Q: What does PBE give for monoclinic ordered MoSe₀.₂₅Te₁.₇₅ (space group Pm, monoclinic) (remark: doubtful: it includes the strain energy of another functional's geometry)?
A: The E_form is -0.3 eV atom⁻¹.

Task: estimate the PBEsol result for cubic CsSnBr₃.
Answer: E_form -1.4 eV atom⁻¹

Task: estimate the rSCAN result for Y2Al2SiGe (space group C2/m) (2 + 2 superlattice) (remark: doubtful: it includes the strain energy of another functional's geometry).
Answer: E_form -0.7 eV atom⁻¹

Q: What does PBE give for monoclinic Ga₂ScAlAs₄ (space group Pm, monoclinic) (1 + 1 superlattice)?
A: The E_form is -0.5 eV atom⁻¹.

Task: estimate the PBE result for trigonal CoCu (space group P3̄m1, trigonal).
Answer: E_form 0.1 eV atom⁻¹

Task: estimate the SevenNet-0 (machine-learned potential) result for monoclinic Co₂NiPdGeSi₃ (space group Pm, monoclinic) (1 + 1 superlattice).
Answer: E_form -0.5 eV atom⁻¹

Q: What does PBEsol give for rhombohedral BiScO₃ (space group R3c, rhombohedral)?
A: The E_form is -2.5 eV atom⁻¹.

Task: estimate the LDA result for orthorhombic HfBiZn (space group Pmmn, orthorhombic) (2 + 2 superlattice) (remark: doubtful: it includes the strain energy of another functional's geometry).
Answer: E_form 0.0 eV atom⁻¹

Q: What does SevenNet-0 (machine-learned potential) give for hexagonal TaNb₅N₆ (space group P6̄2m, hexagonal)?
A: The E_form is -1.0 eV atom⁻¹.

Task: estimate the PET-OMat-S+D3(BJ) (machine-learned potential) result for tetragonal ordered Cs₀.₅K₀.₅SnI₃ (space group P4/mmm, tetragonal) (2 + 2 superlattice).
Answer: E_form -1.2 eV atom⁻¹

Task: estimate the SevenNet-l3i5 (machine-learned potential) result for A15 Nb₃Pt.
Answer: E_form -0.4 eV atom⁻¹

Task: estimate the PBE result for In2MnNi (space group P4/mmm).
Answer: E_form 0.1 eV atom⁻¹

Q: What does LDA give for an isolated sheet of FeBr₂ (remark: doubtful: it includes the strain energy of another functional's geometry)?
A: The E_form is -0.6 eV atom⁻¹.

Task: estimate the MACE-MPA-0 (machine-learned potential) result for orthorhombic HfSnGeSiO₈ (space group Cmmm, orthorhombic) (2 + 2 superlattice).
Answer: E_form -2.4 eV atom⁻¹

Task: estimate the MACE-MPA-0 (machine-learned potential) result for trigonal TaVCN (space group P3m1, trigonal).
Answer: E_form -0.6 eV atom⁻¹

Q: What does PBEsol give for monoclinic ordered Ta₀.₅Nb₀.₅Sb₂ (space group P2/m, monoclinic) (1 + 1 superlattice)?
A: The E_form is -0.3 eV atom⁻¹.

Task: estimate the r2SCAN result for monoclinic Ni₃Sn₂Sb₂ (space group Cm, monoclinic) (remark: doubtful: it includes the strain energy of another functional's geometry).
Answer: E_form -0.2 eV atom⁻¹

Q: What does PET-OMat-S (machine-learned potential) give for hexagonal Ti₄Ta₂AlCrC₄ (space group P6̄m2, hexagonal) (1 + 1 superlattice)?
A: The E_form is -0.6 eV atom⁻¹.

Q: What does WC give for trigonal ordered In₀.₅Ga₀.₅Sb (space group P3m1, trigonal) (1 + 1 superlattice) (remark: doubtful: it includes the strain energy of another functional's geometry)?
A: The E_form is -0.1 eV atom⁻¹.

Task: estimate the PET-MAD-S 1.6+D3(BJ) (machine-learned potential) result for rhombohedral ordered Ba₀.₅Sr₀.₅CaNCl (space group R3m, rhombohedral) (1 + 1 superlattice).
Answer: E_form -1.8 eV atom⁻¹

Task: estimate the MACE-MPA-0 (machine-learned potential) result for hexagonal LaZn₂ (space group P6/mmm, hexagonal).
Answer: E_form -0.4 eV atom⁻¹
Measurements on LaZn2 (Imma) find a formation enthalpy of -101.1 kJ/mol (powder, 298 K, solution calorimetry in liquid tin).

Task: estimate the rSCAN result for tetragonal Ta₄CN₂ (space group I4̄m2, tetragonal) (remark: doubtful: it includes the strain energy of another functional's geometry).
Answer: E_form -0.9 eV atom⁻¹

Q: What does rev-vdW-DF2 give for an isolated sheet of GeSb₂Te₄?
A: The E_form is -0.1 eV atom⁻¹.

Task: estimate the PBEsol result for orthorhombic WHfO₄ (space group Cmmm, orthorhombic) (remark: doubtful: it includes the strain energy of another functional's geometry).
Answer: E_form -2.6 eV atom⁻¹